Simulation summary

Formula, Symmetry, Case, expt., Functional, Remark, V/N [Å^3/atom]
In3GaN4, C2/m, under biaxial strain of +1.6% in the (001) plane, -, PET-MAD-S 1.6 (machine-learned potential), -, 12.1
WMo3S8, Pmm2, under biaxial strain of -1.5% in the (010) plane, -, PBE+D3(BJ), -, 16.9
Mg3Li2Au, P-3m1, under biaxial strain of +0.75% in the (10-10) plane, -, GGA-PBEsol, -, 18.1
K2GeAs2, Ibam, +2% biaxial strain in the (001) plane, unstrained K2GeAs2 (Ibam): volume 30.58 Å³/atom (diffraction), MACE-MPA-0 (machine-learned potential), -, 32.4
K, Im-3m, at 4 GPa, K (Im-3m) at ambient pressure: volume 75.62 Å³/atom (diffraction), GGA-PBE, -, 46.3
Zn4SSe2Te, Amm2, -, -, PET-OMAD-S (machine-learned potential), -, 22.9
Ba2ScTaO6, Amm2, +1% uniaxial strain parallel to [010], -, PET-MAD-S 1.6 (machine-learned potential), -, 14.2
Ba2PdO3, Immm, -, volume 17.39 Å³/atom (diffraction), GGA-PBEsol, -, 17.2
Cu2ZrP2, P-3m1, +0.8% biaxial strain in the (0001) plane, -, MACE-MPA-0 (machine-learned potential), -, 15.7
BiTeCl, P63mc, +0.8% biaxial strain in the (0001) plane, -, PBE+D3(BJ), -, 32.6
SnGe2SiO8, P2/m, -, -, MACE-MPA-0 (machine-learned potential), -, 10.0
W2Mo2S7Se, P3m1, -, -, SevenNet-l3i5+D3(BJ) (machine-learned potential), -, 17.7
TiMoCu6, Pmm2, -, -, GGA-PBEsol, -, 12.5
Mn2SiMoO7, Cm, -, -, GGA-PBEsol, -, 12.2
AlGa2N3, P3m1, -, -, MACE-MPA-0+D3(BJ) (machine-learned potential), -, 11.1
LiLaV2O7, I-4m2, -, -, PBEsol+U, -, 11.7
NbV2Pd5Ni4, Pmmn, -, -, GGA-PBE, -, 13.6
Mn5Ga3Al2, C2/m, ISPIN = 1, -, GGA-PBE, -, 12.4
Cu2AuGa, Fm-3m, -, -, PET-OMat-S (machine-learned potential), -, 14.3
Sr4TiV3O12, C2/m, -, -, PBE+U, -, 12.1
Mo3TaS8, P-6m2, -, -, PBE+D3(BJ), -, 17.6
In3AlSb4, Cm, -, -, GGA-PBEsol, -, 33.1
demicheleite-(Cl) (bismuth sulfide chloride), -, -4.5% uniaxial strain parallel to [010], unstrained BiSCl (Pnma): volume 25.79 Å³/atom (diffraction), CHGNet 0.3.0+D3(BJ) (machine-learned potential), doubtful: it relaxed to a cell whose proportions differ from the given one's by over 8%, 23.3
ZnCd2F2Br4, I4/mmm, -, -, PBEsol+U, -, 29.3
Sn4Ge2Se3Te3, P2/m, -, -, LDA, -, 26.5
SrAl2PbO6, P4/mmm, pressure: 2 GPa, -, PET-OMAD-S (machine-learned potential), -, 10.6
TlCl, Fm-3m, -, TlCl (Pm-3m): volume 29.68 Å³/atom (diffraction), PBE+SOC, -, 34.5
TiMoN2, P-3m1, pressure: 7.5 GPa, -, AM05, -, 9.4
LiCaBr3, Pm-3m, -, -, GGA-PBEsol, -, 34.4
Na2CuCl3, P-3m1, -, -, GGA-PBEsol, -, 19.5
ZnTiIr2, Fm-3m, under biaxial strain of -0.8% in the (111) plane, -, GGA-PBE, -, 14.2
K2AuSbCl6, Fm-3m, -, -, GGA-PBEsol, -, 28.7